Calculated properties

Crystal, Symmetry, experiment, Method, Remark, Average volume per atom [A^3/atom]
triclinic copper(II) tungstate, P-1, volume 11.02 Å³/atom (diffraction), r²SCAN0, -, 11.0
GdRh2Si2, I4/mmm, -, DFT-PBE, -, 16.7
α-titanium aluminium carbide 312, -, -, PBE0, -, 12.5
As2O5, P212121, volume 12.07 Å³/atom (diffraction), r²SCAN+D3, -, 12.1
anglesite (lead sulphate), Pnma, -, PBE+D3, D3 may have made this false, 13.8
monoclinic Berthollet's salt, -, volume 17.05 Å³/atom (diffraction), DFT (LDA), -, 15.4
B2 ScRu, Pm-3m, volume 16.43 Å³/atom (diffraction), r²SCAN0, -, 16.1
sillenite bismuth silicon oxide, -, volume 15.63 Å³/atom (diffraction), optB86b-vdW, -, 15.7
cotunnite-type lead dibromide, Pnma, volume 30.34 Å³/atom (diffraction), r²SCANh, -, 31.5
Yb, Fm-3m, Yb (P63/mmc): volume 41.63 Å³/atom (diffraction), DFT-PBE, -, 35.6
rhombohedral lanthanum aluminum oxide, -, volume 11.05 Å³/atom (diffraction), PBE0, -, 10.8
KB6 (potassium hexaboride), Pm-3m, -, vdW-DF2, -, 10.8
defect chalcopyrite cadmium gallium sulfide, I-4, volume 22.37 Å³/atom (diffraction), DFT-PBE, -, 23.6
monoclinic sodium metathioantimonite, -, NaSbS2 (P-1): volume 23.95 Å³/atom (diffraction), DFT-r2SCAN, -, 24.4
OsSb2, Pnnm, volume 20.95 Å³/atom (diffraction), vdW-DF-cx, -, 21.4
orthorhombic calcium dibromide, -, volume 32.74 Å³/atom (diffraction), DFT-PBEsol, -, 31.9
6H-Ba3ZnSb2O9, -, volume 14.29 Å³/atom (diffraction), DFT-r2SCAN, -, 14.4
ReO3-type scandium trifluoride, -, "volume 16.15 Å³/atom (300 K, diffraction)", MS2, -, 16.4
SrHI3O9, P21/c, -, vdW-DF2, -, 16.3
Mg7Si4O14(OH)2, C2, Mg7Si4O14(OH)2 (Pmma): volume 9.28 Å³/atom (diffraction), DFT (LDA), -, 9.0
chrysoberyl (beryllium aluminum oxide), -, volume 8.16 Å³/atom (diffraction), DFT (LDA), -, 8.0
KAg11V4O16, Pbca, -, r²SCANh, -, 14.4
β-iron disilicide, -, volume 12.54 Å³/atom (diffraction), revTPSS, -, 12.1
CrC6O6 (chromium carbonyl), Pnma, volume 15.90 Å³/atom (diffraction), LAK, -, 14.3